Calculated properties

formula; space group; system; theory; volume [Å³/atom]; experimental value
beta-tridymite SiO2; P63/mmc; at 6 GPa; PBE; 17; SiO2 (P63/mmc) at ambient pressure: volume = 15.23 Å³/atom (diffraction)
monoclinic Si3GeO8; C2/m, no. 12; -; PBEsol; 8; -